Computed values

Fe$_4$Co in R$\bar{3}$m
functional: PW91
remark: doubtful
electronic density of states near the Fermi level (within about 0.2 eV): 1.633 states/eV per atom

In$_3$AsSb$_2$ in Imm2
functional: r2SCAN
remark: doubtful: it includes the strain energy of another functional's geometry
E$_{form}$: -0.28 eV per atom

Fe$_2$CoCu in P2/m
functional: LAK
electronic density of states near the Fermi level (within about 0.2 eV): 0.633 states/eV per atom
average v$_F$: 3.889 10⁵ m/s
spin polarisation in the vicinity of the Fermi level: -63.17 %
largest atomic spin magnetic moment: 2.950 μ_B

ScInSe$_3$ in P3m1
functional: GW (G₀W₀@PBE)
calculated E$_g$: 1.92 eV

sodium niobate (NaNbO$_3$) in R3m, -0.75% (0001) biaxial strain
functional: SevenNet-0 (machine-learned potential)
V/N: 13.0 Å³/atom
observed: unstrained NaNbO3 (Pbcm): volume 11.89 Å³/atom (diffraction)

24R-silicon carbide, +2.4% (10$\bar{1}$0) biaxial strain
functional: PET-MAD-S 1.6 (machine-learned potential)
V/N: 10.8 Å³/atom
observed: unstrained SiC (24-layer polytype, R3m): volume 10.37 Å³/atom (diffraction)

iridium (Ir)
functional: optB88-vdW
elastic modulus C$_{44}$: 257.9 GPa
Hill-averaged Poisson ratio: 0.239
isotropic aggregate V$_P$: 5.431 km s⁻¹
polycrystalline transverse sound velocity: 3.181 km s⁻¹
Debye temperature Θ$_D$ from the average sound velocity: 430.4 K
observed: C44 256 GPa (single crystal, 300 K), Poisson's ratio 0.26, longitudinal speed of sound 5380 m/s (fcc, 293 K), transverse speed of sound 3.14 km/s (cubic, 0 K), Debye temperature 420 K (calorimetric, fit of specific heat)

MgGa2GeN4 in I-4
functional: PBEsol
bulk modulus K: 174 GPa

1T-tin disulfide, [1$\bar{1}$00], [0001] shear strain component = +5.4%
functional: PBE+D3(BJ)
min. optical phonon freq. at Γ (imag. as negative): 197.8 cm^-1

VPtSi in F$\bar{4}$3m
functional: PBEsol
net magnetization: 0.33 μB per atom

copper gallium oxide (CuGaO$_2$) in R3m
functional: SevenNet-l3i5 (machine-learned potential)
bulk modulus K: 101 GPa
observed: CuGaO2 (delafossite, R-3m): bulk modulus 202 GPa (powder)

NaAgGa$_2$S$_4$ in C2/m, at 1 GPa
functional: PBEsol
unit-cell parameter a: 14.25 Å
b lattice parameter: 3.539 Å
cell parameter along the c axis: 6.100 Å
crystallographic density D$_x$: 4.706 g/cm3
mean nearest-neighbour distance: 2.518 Å
average of the 6 shortest interatomic distances from the Ga site: 2.459 Å

VNbO$_4$ in P2$_1$/c
functional: optB88-vdW
calculated E$_g$: 0.00 eV

Mg$_3$Zn$_5$Te$_8$ in Pmm2, Pmm2-ordered, unlike-pair fraction 25%
functional: r2SCAN
E$_{rel}$ (reference: Pmm2 ordering, 54% unlike pairs): -4.549 meV atom⁻¹

Zn$_2$InAl$_3$O$_8$ in R$\bar{3}$m, at 12 GPa
functional: r2SCAN
CBM effective mass: 0.35 m_e

tetragonal hafnia
functional: PBEsol
remark: doubtful
m$_h$* (harmonic average over directions): 1.248 m_e

W$_2$Mo$_2$S$_7$Se in P3m1, -0.5% (0001) biaxial strain
functional: HSE06@PBE
calculated E$_g$: 1.19 eV

KNbO3 in Pm-3m, -2% biaxial strain in the (001) plane
functional: PBE
ΔE vs. the undeformed cell: 14.92 meV atom⁻¹
avg. in-plane stress (+ = tension): -9.651 GPa

Ta$_5$TiC$_6$ in C2/m, +1.5% (001) biaxial strain
functional: r2SCAN
longest center-to-vertex distance in the Ti coordination polyhedron: 2.231 Å
ε$_⊥$ (normal to the (001) plane): -0.954 %

LiBiCl$_6$ in R$\bar{3}$, -1% strain applied along the [0001] axis
functional: PET-OMat-S (machine-learned potential)
min. optical phonon freq. at Γ (imag. as negative): 26.56 cm^-1

CuGe$_2$SnO$_5$ in P3m1, +0.5% (0001) biaxial strain
functional: rev-vdW-DF2
net magnetization: 0.03 μB per atom

PtPdGeSi in Pmc21, +0.8% uniaxial strain along [001]
functional: MACE-MPA-0 (machine-learned potential)
V/N: 15.8 Å³/atom

CaNiZnF$_6$ in P$\bar{3}$1c
functional: r2SCAN
largest atomic spin magnetic moment: 1.770 μ_B

FeCoPtNi in Pm
functional: PET-OMat-S (machine-learned potential)
V/N: 12.4 Å³/atom

RbAu$_4$Tl$_6$ in P$\bar{6}$m2
functional: PET-OMat-S (machine-learned potential)
E$_{form}$: -0.12 eV per atom

PtSSe, sheet
functional: HSE03
calculated lowest direct band-gap energy E$_{dir}$: 2.262 eV

InGaSSe in P3m1, +3.6% (0001) biaxial strain
functional: LDA
V/N: 24.9 Å³/atom

BiMn$_2$SbO$_6$ in R3, under biaxial strain of +2.25% in the (0001) plane, other dimensions fixed
functional: PBE+U
net magnetization: 0.80 μB per atom

Ba3WS6 in Fm-3m, at 3 GPa
functional: PET-MAD-S 1.6 (machine-learned potential)
V/N: 27.6 Å³/atom

Al$_3$Nb$_3$N$_8$ in P$\bar{6}$, at 15 GPa
functional: LDA
V/N: 12.3 Å³/atom

LuCuSbI in P3m1
functional: PET-OMat-S+D3(BJ) (machine-learned potential)
remark: without LO-TO splitting
highest optical phonon frequency at Γ: 207 cm^-1

YSc$_2$GaN$_4$ in P2/m
functional: PET-MAD-S 1.6+D3(BJ) (machine-learned potential)
remark: without LO-TO splitting
highest optical phonon frequency at Γ: 677 cm^-1